Simulation summary

| Formula | Symmetry | measured | Functional | Enthalpy of formation [eV/atom] |
|---|---|---|---|---|
| LiSe5Sn4 | I4/m | - | r²SCAN | -0.6 |
| CdMg2Se2Te | Imm2 | - | r2SCAN+rVV10 | -1.1 |
| Dy2OS2 | Pnma | - | r²SCAN | -3.0 |
| MgAl2S4 | R-3m | - | HSE06+D3 | -1.3 |
| BaSr3Sn4O12 | Pm | - | HSE | -2.3 |
| monoclinic iron(III) arsenate | - | formation enthalpy -899 kJ/mol (298.15 K, calorimetry) | r2SCAN+U | -1.5 |
| AlNV2 | P63/mmc | - | r2SCAN+rVV10 | -0.9 |
| CN2Ti4 | Cmcm | - | r²SCAN | -1.4 |
| B2BaRh2 | I4/mmm | - | r2SCANh | -0.6 |
| N2Ti2V | Immm | - | r²SCAN | -1.5 |
| Si3Sr5 | I4/mcm | formation enthalpy -350 kJ/mol (powder, 298 K, Knudsen effusion mass spectrometry and weight loss) | r²SCAN | -0.5 |
| LiMgPdSn | F-43m | - | r²SCAN | -0.6 |